At the DFT-r2SCAN level, tetragonal Ba2Zn3InGe4 in P-4m2 shows a G-modulus of 34.8 GPa, a tensile modulus of 86.9 GPa, a negative ratio of transverse to axial strain of 0.25, a calculated density of 6.38 g/cm³, a bulk modulus B of 57.6 GPa and an AU of 0.42. According to DFT-r2SCAN, Sc5Ag4Zn in P4/mmm has a G-modulus of 37.3 GPa, a tensile modulus of 98.1 GPa, a negative ratio of transverse to axial strain of 0.31, a calculated density of 6.11 g/cm³, a bulk modulus B of 87.7 GPa and an AU of 0.94. At the DFT-r2SCAN level, scheelite GdVO4 shows a G-modulus of 61.1 GPa, a tensile modulus of 162 GPa, a negative ratio of transverse to axial strain of 0.32, a calculated density of 6.18 g/cm³, a bulk modulus B of 150 GPa and an AU of 0.40. Measurements on GdVO4 (I41/amd) find a bulk modulus of 114.6 GPa (powder, ultrasonic measurements). Measurements on GdVO4 (zircon, I41/amd) find a density of 5.48 g/cm³ (single crystal). According to r2SCAN+rVV10, triclinic Tb6RhBr10 in P-1 has a G-modulus of 13.3 GPa, a tensile modulus of 33.4 GPa, a negative ratio of transverse to axial strain of 0.25, a calculated density of 5.88 g/cm³, a bulk modulus B of 21.6 GPa and an AU of 1.2. At the r2SCAN+U level, CaMnTeO6 in P-31c shows a G-modulus of 61.2 GPa, a tensile modulus of 156 GPa, a negative ratio of transverse to axial strain of 0.28, a calculated density of 4.74 g/cm³, a bulk modulus B of 106 GPa and an AU of 0.85. According to DFT-r2SCAN, LaAg2Al10 in Fmmm has a G-modulus of 39.2 GPa, a tensile modulus of 102 GPa, a negative ratio of transverse to axial strain of 0.30, a calculated density of 4.45 g/cm³, a bulk modulus B of 85.5 GPa and an AU of 0.26. At the DFT-r2SCAN level, orthorhombic Y3Zn4Si4 in Immm shows a G-modulus of 63.5 GPa, a tensile modulus of 156 GPa, a negative ratio of transverse to axial strain of 0.23, a calculated density of 5.28 g/cm³, a bulk modulus B of 94.2 GPa and an AU of 0.08. At the DFT-r2SCAN level, cubic ordered Hf0.75Zr0.25C in Pm-3m shows a G-modulus of 189 GPa, a tensile modulus of 449 GPa, a negative ratio of transverse to axial strain of 0.19, a calculated density of 11.1 g/cm³, a bulk modulus B of 242 GPa and an AU of 0.01.